Calculated properties

compound	symmetry	case	method	result	experiment
dicesium uranyl tetrachloride	#12	+1.5% biaxial strain in the (001) plane	r²SCAN	cell length a 12.19 Å; unit-cell parameter b 7.829 Å; c-axis lattice parameter 5.800 Å; calculated density 4.141 g cm⁻³; avg. NN distance rNN 2.521 Å; shortest U–neighbor distance in the first coordination shell 1.780 Å	Cs2UO2Cl4 (C2/m): a = 11.929, b = 7.704, c = 5.816 Å (X-ray diffraction, on the paper's own axes)
Fe2NiB	#82	+3% uniaxial strain along [100]	r²SCAN	theoretical energy gap 0.00 eV	-